formula, symmetry, system, functional, remark, result, observed
sodium oxide, #225, -, MACE-MPA-0 (machine-learned potential), -, formation energy from the elements -1.30 eV/atom, "formation enthalpy = -1.444 eV/atom (298 K, NIST-JANAF thermochemical tables)"
Ta5O12, #5, -, r²SCAN, doubtful: it includes the strain energy of another functional's geometry, formation energy from the elements -2.85 eV/atom, -
TaMnRuAl, #216, -, SevenNet-0 (machine-learned potential), without LO-TO splitting, highest phonon wavenumber at q = 0 (without LO–TO splitting) 305 1/cm, -
Ti2CN, #123, uniaxial strain ∥ [100]: -0.8%, PBEsol, -, lattice parameter c 4.254 Å; crystal density 5.300 g/cm3; mean nearest-neighbour distance 2.118 Å; d_min(Ti–first shell) 2.118 Å; first-shell Ti bond distance (max.) 2.127 Å; ⟨ε⊥⟩ 0.169 %, -
willemite-II silicon nitride, -, under biaxial strain of +1% in the (001) plane, r²SCAN+rVV10, -, ΔE vs. the undeformed cell 2.378 meV atom⁻¹; mean in-plane normal stress in the tension-positive convention 4.009 GPa, -
ordered Mg0.25Zn0.75O, #44, -, PBEsol, -, theoretical electronic band gap 1.08 eV, "Mg0.25Zn0.75O (alloy, P63mc): band gap = 3.83 eV (film, optical absorption)"
Al3AsSb2, #8, -, SCAN, -, hole eff. mass (directional harmonic avg.) 0.208 m0, -
W3Re, P2/m, -1% biaxial strain in the (001) plane, EAM (force field), -, mean atomic volume 14.9 Å3/atom, -
HfSn2SSe5, -, two-dimensional structure, r²SCAN, -, ionization potential 6.30 eV, -
Y3SiN4Br, #215, shear strain of +3% between the [110] and [001] directions, PET-MAD-S 1.6 (machine-learned potential), -, ΔE vs. the undeformed cell 2.367 meV atom⁻¹; tangential stress 1.526 GPa, -
Pt4Zn3Sn3, #10, -, PET-OMAD-S (machine-learned potential), -, mean atomic volume 18.1 Å3/atom, -
inverse perovskite Ba3PbO, -, -, PBEsol, -, longitudinal wave velocity of the polycrystalline aggregate 3.397 km s⁻¹; polycrystalline transverse sound velocity 2.032 km s⁻¹; θD^el 210.5 K, -
Fe3Co4PtPd4, #25, under biaxial strain of -2.25% in the (010) plane, PBEsol, -, total magnetic moment per atom 1.44 μB/atom, -
PbCdSeTe, #160, -, PBEsol, -, mean atomic volume 27.6 Å3/atom, -
WMoCuAl5, #123, "+3% (110) biaxial strain, out-of-plane dimension fixed", EAM (force field), -, ΔE vs. the undeformed cell 14.31 meV atom⁻¹; mean in-plane normal stress in the tension-positive convention 4.417 GPa, -
SnGeS4, -, sheet, HSE06@PBE, -, electron affinity χ 5.38 eV, -
GeSe, -, "sheet, -1.5% biaxial strain in its plane", PET-OMat-S (machine-learned potential), doubtful: it relaxed to a cell whose proportions differ from the given one's by over 8%, ΔE vs. the undeformed cell 3.135 meV atom⁻¹; average in-plane stress (tensile positive) -0.825 N/m, -
FeCo7, #123, uniaxial strain ∥ [100]: -0.5%, vdW-DF-C09, -, electronic DOS in a window of about ±0.2 eV centered on the Fermi energy 1.156 states/eV per atom; spin polarization near EF -58.16 %; largest atomic spin magnetic moment 2.558 μB, -
LaEuP2O8, #119, under biaxial strain of -2% in the (110) plane, PBEsol, -, total magnetic moment per atom 0.50 μB/atom, -
InGaAlAs3, #8, -, PET-OMat-S+D3(BJ) (machine-learned potential), without LO-TO splitting, highest phonon wavenumber at q = 0 (without LO–TO splitting) 369 1/cm, -
wurtzite silicon carbide, -, -, r²SCAN, -, mean atomic volume 10.3 Å3/atom, volume = 10.34 Å³/atom (diffraction)
Ge2ZrTiO6, #25, P = 12 GPa, PBEsol, -, mean atomic volume 11.8 Å3/atom, -
Hf2Zr2Ti3N7, #160, under biaxial strain of +0.75% in the (0001) plane, r²SCAN+rVV10, -, electronic DOS in a window of about ±0.4 eV centered on the Fermi energy 0.337 states/eV per atom, -
Ag2H2OTe, #6, -, HSE06, "doubtful: the step to a band edge, which was taken from another method's bands, may not hold here", theoretical electronic band gap 0.84 eV, -